Simulation summary

formula & symmetry & case & functional & remark & result & experimental value \\
\hline
beta-Ge$_3$N$_4$ & - & neutral nitrogen monovacancy (V$_{N}$) (site 1 of 2), 28-atom simulation cell, Ge-rich chemical potentials & PBE & doubtful: it includes the strain energy of another functional's geometry & defect formation enthalpy ΔH$_f$ 2.46 eV & - \\
Al$_2$MgH$_8$ & P$\bar{3}$m1 & two-dimensional structure, N = 2 layers & SCAN & - & ionisation energy 8.14 eV & - \\
NiPSeS$_2$ & - & two-dimensional structure & PBE & not the ground state & electron affinity χ 5.04 eV & - \\
(110)-oriented CaF2-type NiSi$_2$ surface & - & thickness t = 9.6 Å & r2SCAN & - & computed band gap E$_g$ 0.00 eV & - \\
TiCrN2 & P4/mmm & - & PBE & - & electronic DOS in a window of about ±0.2 eV centered on the Fermi energy 0.311 states/eV per atom; average v$_F$ 5.822 10⁵ m/s; spin polarization near the Fermi level -18.73 %; max. atomic spin moment m$_s$ 2.533 μB & - \\
InGaSe2 & P-3m1 & sheet, 4 layers & PET-MAD-S 1.6+D3(BJ) (machine-learned potential) & - & energy of cleavage 0.31 J m⁻² & - \\
AgCeSb$_2$ & P4/nmm & - & PBEsol & - & max. atomic spin moment m$_s$ 0.525 μB & ordered moment = 0.33 μB (tetragonal ZrCuSi2 type, for Ce, neutron powder diffraction) \\
tolbachite (CuCl$_2$) & - & two-dimensional structure, layer number N = 1 & r2SCAN+D3(BJ) & - & electron affinity χ 6.26 eV & - \\
Zn$_8$Ag$_5$ & I$\bar{4}$3m & magnesium substituting for zinc (Mg$_{Zn}$) (12-fold site), 1 out of 16 & PBEsol & doubtful: the k-mesh, or the interpolation on it, may be too coarse & electronic DOS in a window of about ±0.4 eV centered on the Fermi energy 0.197 states/eV per atom & - \\
Al$_2$In$_3$P$_3$As$_2$ & Cm & neutral arsenic monovacancy (V$_{As}$) (next to 4 Al), 30-atom cell, μ$_i$ = μ$_i$(pure element) & PBE & - & defect formation enthalpy ΔH$_f$ 4.07 eV & - \\
(110)-oriented MoTiN surface & Imma & thickness t = 7.4 Å & PBEsol & - & specific surface energy 2.90 J m⁻² & - \\
HfSSe & - & neutral selenium monovacancy (V$_{Se}$) in a sheet, 36-atom simulation cell & HSE06 & - & computed largest eigenvalue gap in the neighborhood of the Fermi level 1.498 eV; max. atomic spin moment m$_s$ 0.000 μB & - \\
Ga$_3$Pd$_2$La & P6/mmm & neutral gallium-on-palladium antisite (Ga$_{Pd}$), 36-atom cell, μ$_i$ = μ$_i$(pure element) & r2SCAN & - & defect formation enthalpy ΔH$_f$ 1.10 eV & - \\
WSSe & R3m & two-dimensional structure, N = 3 layers & HSE06@PBE & doubtful & ionisation energy 5.81 eV & - \\
SnGe$_3$S$_2$Te$_2$ & Pm & - & PBE & doubtful & ε$_s$ 105.9 & - \\
TiNi3-type Pd$_3$Th & - & neutral interstitial hydrogen atom (H$_{i}$), 32-atom simulation cell, Pd-rich chemical potentials & PBEsol & - & defect formation enthalpy ΔH$_f$ 0.13 eV & - \\
(11$\bar{2}$0)-oriented Al$_2$Ga$_2$InSb$_5$ surface & R3m & thickness t = 8.9 Å & r2SCAN & - & computed smallest direct gap 1.275 eV & - \\
InGaAl2N4 & Pm & - & PBE & - & cell parameter a 5.304 Å; lattice constant b 3.247 Å; unit-cell edge length c 5.661 Å; density ρ 5.017 g/cm3; ⟨d$_{NN}$⟩ 1.940 Å; average nearest-neighbor distance around Ga (CN = 4) 1.965 Å & - \\
(110)-oriented half-Heusler FeTaSb surface & - & thickness t = 6.3 Å & r2SCAN & doubtful & ⟨d$_{NN}$⟩ 2.483 Å; vertical distance between the film's topmost and bottommost nuclei 4.484 Å; shortest interatomic distance 2.428 Å & - \\
(010)-oriented AlBN$_2$ surface & Cm & thickness t = 5.3 Å & HSE06@PBE & - & computed band gap E$_g$ 3.21 eV & - \\
InSbSe$_2$Te & - & tin substituting for antimony (Sn$_{Sb}$) in a sheet, dopant: Sn, 14.3% & PBEsol & - & vertical height h between the lowest and highest atoms 6.894 Å; average nearest-neighbor distance at the 6-coordinate dopant site 2.948 Å; change in the in-plane area per atom -0.849 % & - \\
InBP2 & R3m & (11-20) surface, 5.4 Å film & PBEsol+D3(BJ) & - & electron affinity χ 4.02 eV & - \\
Pt$_2$Si$_3$ & P6$_3$/mmc & - & PBE & - & cell parameter a 3.940 Å; unit-cell edge length c 12.10 Å & Pt2Si3 (P63/mmc): a = 3.841, c = 11.924 Å (film, X-ray diffraction) \\
(010)-oriented MoNb surface & Cmmm & thickness t = 4.5 Å & LDA & doubtful: it includes the strain energy of another functional's geometry & specific surface energy 2.80 J m⁻² & - \\
Zn2SeTe & P-4m2 & neutral Se-on-Te antisite, 32-atom cell, from the pure elements & PBEsol & - & defect formation enthalpy ΔH$_f$ -0.55 eV & - \\
(100)-oriented CoRuGeSi surface & P2$_1$ & thickness t = 13.9 Å & PBEsol & - & electronic DOS in a window of about ±0.2 eV centered on the Fermi energy 0.598 states/eV per atom; spin polarization near the Fermi level -5.52 %; max. atomic spin moment m$_s$ 0.617 μB & - \\
(100)-oriented Ru$_2$SrAs$_2$ surface & I4/mmm & thickness t = 4.2 Å & LDA & - & work function φ 4.58 eV & - \\
MoTi$_3$Se$_4$Te$_3$S & Pm & - & PBE+D3(BJ) & - & density ρ 6.211 g/cm3; ⟨d$_{NN}$⟩ 2.550 Å; cell parameter a 6.048 Å; lattice constant b 3.379 Å; unit-cell edge length c 12.70 Å; β angle of the conventional unit cell 90.73 ° & - \\
(11$\bar{2}$0)-oriented NiPd surface & R$\bar{3}$m & thickness t = 5.4 Å & PBEsol & - & computed band gap E$_g$ 0.00 eV & - \\
SnMg$_2$SiN$_4$ & I$\bar{4}$ & neutral magnesium monovacancy (V$_{Mg}$) (site 2 of 2), 40-atom cell, μ$_i$ = μ$_i$(pure element) & PBEsol & doubtful: it includes the strain energy of another functional's geometry & defect formation enthalpy ΔH$_f$ 6.14 eV & - \\
MgZn4S5 & I-4 & (100) surface, 12.8 Å film & r2SCAN+rVV10 & doubtful: it includes the strain energy of another functional's geometry & specific surface energy 1.17 J m⁻² & - \\
marcasite-type CoTe$_2$ & - & - & PBE & - & average volume per atom 22.3 Å^3/atom & volume = 21.60 Å³/atom (diffraction) \\